When TlCaSbCl₆ [P312, trigonal] is calculated with DFT-HSE06, the computed minimum direct band gap is 4.154 eV and the hole conductivity effective mass (directional harmonic mean) is 1.522 m₀.
When rutile magnesium fluoride [P4₂/mnm, tetragonal] (+3% biaxial (110) strain at constant perpendicular cell length) is calculated with DFT-HSE06, the computed minimum direct band gap is 9.025 eV. Measurements on unstrained MgF2 (P42/mnm) find a band gap of 12.4 eV (reflectance).
We ran HSE06@PBE on zinc silicate phase II (-2% uniaxial deformation along [001]) and found that its computed minimum direct band gap is 4.771 eV. When unstrained Zn2SiO4 (willemite, R-3) is measured, the band gap is 5.4 eV.
We ran BLYP+D3 on GeGaBiSe [P3m1, trigonal] (lattice fixed to that of GeGaSbSe) (remark: doubtful: it relaxed to a cell whose proportions differ from the given one's by over 8%) and found that its computed minimum direct band gap is 0.561 eV.
We ran r²SCAN-L on LiCu₃ZrTe₄ [P-43m, cubic] (+1.2% [001]/[110] shear strain) and found that its computed minimum direct band gap is 1.896 eV.
When epsilon-Bi2O3 [Pccn] (-3.6% biaxial strain in the (001) plane, other dimensions held) is calculated with DFT-r2SCAN, the computed minimum direct band gap is 2.308 eV. Experiment gives unstrained Bi2O3 (β, tetragonal, P-421c) a band gap of 2.58 eV.
We ran evGW0@r²SCAN on strontium pyroniobate [C2/m, monoclinic] and found that its computed minimum direct band gap is 6.604 eV. Experimentally, Sr2Nb2O7 (layered perovskite, Cmc21) has a band gap of 3.9 eV.
When NaBiCl₆ [R-3m, rhombohedral] is calculated with HSEsol, the computed minimum direct band gap is 1.795 eV.
When ScInS2 [R3m] (at 3 GPa) is calculated with DFT-r2SCAN, the computed minimum direct band gap is 1.561 eV.
When 1T-tin(IV) selenide [P-3m1, trigonal] (ε_biax = +1.5% in the (10-10) plane) is calculated with r²SCAN+D3(BJ), the computed minimum direct band gap is 1.457 eV. In experiments on unstrained SnSe2 (CdI2 type (C6), P-3m1), the smallest direct gap is 1.62 eV (direct transition, optical absorption).
We ran HSEsol on K2SiBr6 [I4/m] and found that its computed minimum direct band gap is 2.934 eV and its median photon energy of the optical transitions is 9.385 eV.
We ran GW (G₀W₀@HSE06) on ordered CsAl₀.₅In₀.₅C₂O₆ [P-1, triclinic] (lattice fixed to that of Cs₂AlGaC₄O₁₂) and found that its computed minimum direct band gap is 7.566 eV.
We ran DSH on GeO2 [P21/c] and found that its computed minimum direct band gap is 8.215 eV. Experimentally, GeO2 (rutile, P42/mnm) has a band gap of 4.68 eV (10 K, optical absorption).
We ran N12 on NaCuZrSe₃ [Cmcm, orthorhombic] (lattice fixed to that of NaCuZrS₃) (remark: doubtful: the gap is so narrow that the bands may be crossed or inverted) and found that its computed minimum direct band gap is 0.105 eV. In experiments on unstrained NaCuZrSe3 (Pnma), the band gap is 1.0 eV (powder, diffuse reflectance).
We ran N12-SX on boron nitride [Fmm2, orthorhombic] (+3% [100]/[010] shear strain) (remark: doubtful: the k-points may have missed a band edge, or a crossing of bands) and found that its computed minimum direct band gap is 5.993 eV. In experiments on BN (hexagonal (h-BN), P63/mmc), the smallest direct gap is 6.45 eV (film, doped, 300 K, photocurrent excitation spectroscopy).
We ran AM05 on CaGa₂Se₂Te₂ [Cccm, orthorhombic] and found that its computed minimum direct band gap is 1.111 eV.
When C6Cl4O2 [P21/c] (+3% biaxial strain in the (001) plane) is calculated with SCAN0, the computed minimum direct band gap is 3.535 eV.
When C₆H₆IN [P2₁/m, monoclinic] is calculated with DFT (LDA), the computed minimum direct band gap is 3.405 eV.
We ran HSE03 on AsOF [P41212] and found that its computed minimum direct band gap is 3.452 eV.
We ran DD-r²SCANH on LiCd₂InTe₄ [I-42m, tetragonal] and found that its computed minimum direct band gap is 2.259 eV.
When Rb₂CdGeSe₄ [I-4, tetragonal] (+4.5% [100]/[001] shear strain) is calculated with rVV10, the computed minimum direct band gap is 1.386 eV.
We ran HSE03 on BaCF [C2/m, monoclinic] and found that its computed minimum direct band gap is 4.484 eV.
When calcite-type manganese(II) carbonate (uniaxial strain ∥ [0001]: +2%, transverse dimensions constant) is calculated with DFT-PBEsol, the computed minimum direct band gap is 2.226 eV.
When NaAgCdSeS [P3m1, trigonal] (uniaxial strain ∥ [1-100]: +3%, transverse dimensions constant) is calculated with M06, the computed minimum direct band gap is 1.417 eV.